Calculated properties

4H-tin(IV) selenide (space group #186) by HSE06 -> calculated band gap 0.70 eV; vs experiment: SnSe2 (CdI2 type, P-3m1): band gap 1.03 eV (single crystal, 77 K, indirect, forbidden transitions, phonon energy ignored, optical absorption edge)
In3AlGa2P6 (space group P31m), -1% biaxial strain in the (0001) plane by optB86b-vdW -> mean electron mass 0.13 m_e
hexagonal tungstic oxide (space group #191) by WC -> energy relative to the P4/nmm structure 19.22 meV/atom
tetragonal Au1 La2 Zn1 (space group #123) by PBE -> density of states within about 0.2 eV of the Fermi level 0.938 states/eV per atom, mean Fermi velocity 3.352 10⁵ m/s
monoclinic sodium bismuthate(V) (space group #12) by PBEsol (remark: without LO-TO splitting) -> top optical phonon 552 cm-1
trigonal Be1 Cd3 Se2 Te2 (space group #156) by AM05 (remark: doubtful) -> lowest optical phonon at the zone centre (negative if imaginary) 24.06 cm⁻¹
trigonal Hg4 S1 Se2 Te1 (space group #156) by SevenNet-0 (machine-learned potential) -> bulk modulus 40 GPa
LaAlO3 (space group I4/mcm), +1% uniaxial strain along [001] by PBE -> energy relative to the unstrained cell 0.835 meV/atom, uniaxial stress, positive in tension 2.426 GPa
Co1 Nb1 S4, 2D form, +0.5% uniaxial strain along a shortest lattice vector by PBE -> work function 5.23 eV
Mg5S4Te (space group R3m) by PBE+D3(BJ) -> hole mass (harmonic mean over directions) 0.449 m_e
Bi1 Sb1 Se3, 2D form by PBEsol -> ionization energy 5.67 eV
VSSe, sheet by r²SCAN -> ionization energy 6.07 eV
tetragonal copper(I) aluminate (space group #123) by PBE+D3(BJ) -> density 4.848 g/cm³, mean distance to the nearest neighbour 1.958 Å, lattice constant a 3.610 Å, lattice constant c 3.221 Å, mean distance from the Cu site to its 8 nearest neighbours 2.419 Å; vs experiment: CuAlO2 (rhombohedral, R-3m): density 5.104 g/cm³ (X-ray)
KF (space group Fm-3m) by WC -> mean electron mass 0.54 m_e
rhombohedral Ag1 Al1 Cl1 N1 (space group #160) by PBE+D3(BJ) (remark: doubtful) -> mean Fermi velocity 2.321 10⁵ m/s
cubic In2 Li1 Ru1 (space group #225), +3% biaxial strain in the (110) plane by LDA -> volume 16.8 Å³/atom; vs experiment: unstrained In2 Li1 Ru1 (Fm-3m): volume 16.69 Å³/atom (diffraction)